Q: What does r2SCAN+D3(BJ) give for a 2D form of Ga₆TeSe₅ [Cm] (2 ML) (remark: doubtful)?
A: The ionization potential (IP) is 5.42 eV.

Q: What does SCAN give for YScN₂ [P4/nmm] (remark: doubtful: it includes the strain energy of another functional's geometry)?
A: The ΔEf is -2.07 eV atom⁻¹.

Q: What does DFT-PBEsol give for La₂B₄O₈BrCl [P1]?
A: The ΔE_mix vs. P1̄ LaB₂O₄Cl and P1̄ LaB₂O₄Br is 1.468 meV atom⁻¹.

Q: What does DFT-HSE06 give for MgGeTi₂O₆ [R3]?
A: The calculated E_gap is 2.72 eV.

Q: What does DFT-PBEsol give for Cd2ZnTe3 [P3m1]?
A: The ΔEf is -0.37 eV atom⁻¹.

Q: What does DFT-r2SCAN give for the neutral Mg vacancy in MgCdSSe [P3m1] (36-atom supercell, referenced to the pure elements)?
A: The defect formation enthalpy ΔHf is 5.85 eV.

Q: What does PET-OMat-S (machine-learned potential) give for a neutral N vacancy (next to 6 Sc) in Sc3InN4 [P4/mmm] (32-atom cell, from the pure elements)?
A: The defect formation enthalpy ΔHf is 3.78 eV.

Task: estimate the DFT-HSE06 result for Mg₄SiGe [P4/mmm].
Answer: calculated E_gap 0.46 eV

Q: What does revPBE give for neutral interstitial O in Ba₂BiTaO₆ [Pm] (30-atom supercell, referenced to the pure elements) (remark: doubtful: it includes the strain energy of another functional's geometry)?
A: The defect formation enthalpy ΔHf is -0.37 eV.

Task: estimate the HSE06@PBE result for the (010) surface of InGa3P2As2 [Cm] (6.0 Å film).
Answer: electron affinity (EA) 4.59 eV

Q: What does DFT (LDA) give for In₂Ga₃AlSb₆ [Pm]?
A: The calculated E_gap is 0.00 eV.

Q: What does DFT-PBEsol give for a (100) slab of costibite cobalt sulfoantimonide (9.0 Å thick film)?
A: The surface energy per unit area is 1.31 J/m2.

Task: estimate the PET-OMat-S (machine-learned potential) result for Mo2Co [I4/mcm].
Answer: minimum optical phonon frequency ω_min at the Γ point (imaginary modes negative) 151.1 cm^-1

Task: estimate the r2SCAN+rVV10 result for Cd substituting for In in InGa₃Se₄ [P3m1] (substitution level 1/4) (remark: doubtful).
Answer: net μ_spin per cell 0.001 μ_B and largest local spin magnetic moment μ_spin 0.000 μ_B

Task: estimate the DFT-PBE result for a (001) slab of CuZnS₄ [P2₁/c] (8.9 Å thick film).
Answer: work function 5.24 eV

Task: estimate the DFT-PBE result for a (0001) slab of corundum-type indium sesquioxide [R3̄c] (19.3 Å thick film).
Answer: ionization potential (IP) 6.34 eV
As measured, In2O3 (Ia-3) has an ionisation energy of 8.15 eV.

Task: estimate the DFT-PBE result for Ti substituting for Mn in MnFe₂Co [P4mm] (doped with 25% titanium).
Answer: D(E) averaged from about 0.4 eV below to about 0.4 eV above EF 0.796 states/eV per atom, DOS spin polarization near EF 25.41 %, net μ_spin per cell 28.82 μ_B and largest local spin magnetic moment μ_spin 2.572 μ_B

Q: What does DFT-PBEsol give for Ti₂WMoSi₄ [Pmm2]?
A: The D(E) averaged from about 0.4 eV below to about 0.4 eV above EF is 0.449 states/eV per atom.

Q: What does DFT-r2SCAN give for a (001) slab of wolframite indium orthoniobate (10.3 Å thick film)?
A: The ionization potential (IP) is 7.04 eV.

Task: estimate the DFT-PBE result for a (110) slab of TiZrC₂ [P4/mmm] (20.5 Å thick film).
Answer: average nearest-neighbor distance ⟨dNN⟩ 2.229 angstrom, slab thickness between the outermost nuclei 18.27 angstrom and separation of the closest pair of atoms 2.074 angstrom

Task: estimate the MACE-MPA-0+D3(BJ) (machine-learned potential) result for the (11-20) surface of InGaS3 [R3c] (12.7 Å film).
Answer: surface energy per unit area 0.42 J/m2

Task: estimate the DFT-PBEsol result for the (111) surface of W [Pm-3n] (5.5 Å film).
Answer: work function 4.43 eV
Measurements on W (Im-3m) find a work function of 4.46 eV (single crystal, (111) face, field emission).

Q: What does DFT-PBE give for a (101) slab of L10 AuAg [P4/mmm] (14.4 Å thick film)?
A: The work function is 4.85 eV.

Q: What does HSE06@PBE give for Se substituting for S in galena (PbS) [Fm-3m] (1 in 16)?
A: The calculated widest DOS gap near the Fermi level EF is 0.789 eV and the calculated energy gap between occupied and unoccupied states is 0.789 eV.
In experiments on undoped PbS (Fm-3m), the band gap is 0.41 eV (powder, diffuse reflectance).